Computed values

formula & symmetry & system & experiment & method & computed band gap [eV] \\
\hline
monoclinic ordered TaGe0.75Sn0.25 & Pm, no. 6 & - & - & HISS+SOC & 0.00 \\
monoclinic ScNbO4 & P21/c, no. 14 & - & ScNbO4 (monoclinic wolframite-type, P2/c): band gap 4.8 eV (powder, UV-vis diffuse reflectance) & DFT-HSE06 & 3.49 \\
A15 Zr3Sn & Pm-3n & - & band gap 0 eV (A15, a metal, no gap) & MS-B86bl & 0.00 \\
trigonal Ge2Si & P-3m1, no. 164 & ε_biax = -0.75% in the (0001) plane & - & r2SCANh & 1.02 \\